DFT results

Compound; Symmetry; Case; Functional; Remark; Mean atomic volume [Å3/atom]; expt.
FeB; P-6m2; -; DFT (r2SCAN); -; 8.0; FeB (Pnma): volume 8.23 Å³/atom (300 K, diffraction)
Sr3HfTiO7; I4mm, no. 107; -; DFT (r2SCAN); -; 13.8; -
Nb4Ga2BC; P312; -; DFT (PBEsol); -; 14.5; -
RuCu2O2F4; C2/m; -; LDA+U; -; 12.4; -
La4BiSbSe2; P2/m; -; HISS; -; 31.9; -
NpPd2Si2; I4/mmm; -; DFT (PBEsol); not the ground state; 16.5; -
Sb2Sc2Se3Te3; R3m, no. 160; -; HSE06+D3; -; 27.6; -
In5Ga3As8; Pmm2; Pmm2 order with 38% unlike pairs; SevenNet-l3i5 (machine-learned potential); -; 27.4; -